DFT results

crystal  space group  system  method  calculated band-gap energy [eV]  experiment
MoTi4GeSi2  Imm2  (001) in-plane biaxial strain of -2.4%  hybrid DFT (HSE06)  0.00  -
C4H12Br4FeP  F-43m  at 1 GPa  evGW0@r²SCAN  5.51  -
RhPbRbF6  F-43m  6 GPa  hybrid DFT (HSE06)  4.36  -
Be2HgMgCd4Te8  Imm2  applied [001]–[010] shear of +3.6%  EV93  1.30  -
Zn2Sn3Te5  R-3m  -  MS-PBEl  0.00  -
ZnFe2RuC  P4/mmm  5 GPa  PBEsol+DMFT  0.00  -
Bi2MgTe4  R-3m  -  HSE06+D3(BJ)  1.17  -
GaPtNiRu  F-43m  -  optB88-vdW+SOC  0.00  -
CuAgF6  P312  applied [1-100]–[0001] shear of +1.2%  DFT (r2SCAN)  0.00  -
AlSnTe3  P-31m  -  HSE06+D3(BJ)  1.03  -
NiAs-type MgTe  P63/mmc  +0.5% uniaxial strain along [1-100]  hybrid DFT (HSE06)  1.45  unstrained MgTe (F-43m): band gap = 3.6 eV
Mn2CoSc3  P4/mmm  -  PBEsol+DMFT  0.00  -
cubic perovskite FeBaO3  -  +2.4% uniaxial strain parallel to [001]  LDA+U  0.00  -
C6H10O6  C2  -  GW (G₀W₀@HSE06)  8.66  -
Ga2CdZnCu2S6  P1  -  hybrid DFT (HSE06)  1.64  -
C14H4S12  P-1  2 GPa  DD-r²SCANH  2.33  -